Calculated properties

1. antifluorite Rb2O (Fm-3m), at 0.5 GPa: optB88-vdW mean atomic volume 25.5 Å³/atom; vs measured: Rb2O (Fm-3m) at ambient pressure: volume 25.52 Å³/atom (diffraction)
2. MnFe$_{7}$ intermetallic (Fm$\bar{3}$m, No. 225): DFT (PBEsol) (remark: doubtful) electronic DOS in a window of about ±0.2 eV centered on the Fermi energy 1.148 states/eV per atom, degree of spin polarisation around E$_{F}$ -24.95 %, arithmetic mean of the Voigt and Reuss shear moduli 139.0 GPa, Hill Young's modulus E$_{H}$ 347.9 GPa, elastic stiffness c11 321.8 GPa, elastic stiffness c12 188.7 GPa